First-principles data

DFT-r2SCAN predicts that a triclinic RuAgO₄(010) slab (P1̄, #2) (9.6 Å film) has a ⟨d_NN⟩ of 1.804 Å, a separation of the film's two opposite outermost atomic planes of 8.617 Å and a min. internuclear distance of 1.401 Å.
DFT-PBEsol gives a neutral rhodium vacancy defect in tetragonal CaRh₂GaGe (I4mm, #107) (25-atom cell, from the pure elements) an E_form of 2.00 eV.
DFT-r2SCAN predicts that a rhombohedral BaMg₂Ag₂Ga₂(112̄0) slab (R3̄m, #166) (11.3 Å film) has a vacuum work function of 3.67 eV.
PET-OMat-S (machine-learned potential) gives a monoclinic Ga₄AlN₃P₂(100) slab (C2, #5) (11.5 Å film) a surface energy γ of 1.74 J/m².
AM05 gives a lead-for-gallium substitution in orthorhombic La₂GaAl₅ (Amm2, #38) (1 in 4) (remark: doubtful: it includes the strain energy of another functional's geometry) an energy of substitution of 0.74 eV.
DFT-HSE06 predicts that a bismuth-for-silicon substitution in monoclinic CaZrSi₂O₇ (C2, #5) (1 in 6) has a calculated maximum gap around the Fermi energy of 3.108 eV, a calculated electronic gap between occupied and empty levels of 1.510 eV, a net spin magnetic moment per cell of 1 Bohr magnetons and a highest spin moment of any atom of 0.281 Bohr magnetons.
DD-RSH-CAM predicts that rhombohedral MgPtO₃ (R3c, #161) has a calculated maximum gap around the Fermi energy of 3.167 eV and a calculated electronic gap between occupied and empty levels of 3.167 eV.
DFT-HSE06 gives tetragonal In₂Al₃As₄Sb (I4̄m2, #119) a calculated maximum gap around the Fermi energy of 1.361 eV and a calculated electronic gap between occupied and empty levels of 1.361 eV.
r²SCAN+D3(BJ) gives a neutral I vacancy in NbCl2BrI (Immm) (30-atom cell) a net spin magnetic moment per cell of 1 Bohr magnetons and a highest spin moment of any atom of 0.166 Bohr magnetons.
DFT-PBEsol predicts that orthorhombic MgAl₂GeN₄ (Amm2, #38) has a mean atomic volume of 11.2 A^3/atom.
DFT-PBEsol gives Ta3Mo2Fe (P4/mmm) a net spin moment of 0.11 Bohr magnetons per atom.
DFT-PBEsol predicts that monoclinic Sc₅GeSe₃S₂ (Cm, #8) has a bulk modulus of 77 GPa.
DSH gives Te substituting for Al in Al2O3 (Pbcn) (6.25% Te) (remark: doubtful) a calculated maximum gap around the Fermi energy of 3.466 eV. In experiments on undoped Al2O3 (alpha (corundum), R-3c), the optical gap is 8.7 eV (optical absorption).
DFT-HSE06 predicts that tetragonal NaLiS₂ (I4̄m2, #119) (remark: doubtful: it includes the strain energy of another functional's geometry) has an E_mix (ref. LiS and NaS, both I4/mmm) of 56.43 meV atom⁻¹.
DFT-PBEsol gives a neutral bismuth vacancy defect in orthorhombic CaCuBi (Pnma, #62) (24-atom cell) (remark: doubtful: the result may have an error that comes from the set-up or the analysis) an average outward relaxation of the first-neighbor shell around the defect of -0.042 Å.
DFT-r2SCAN gives triclinic Zr₄ZnCdO (P1̄, #2) an average nearest-neighbor distance for cadmium atoms of 2.607 Å.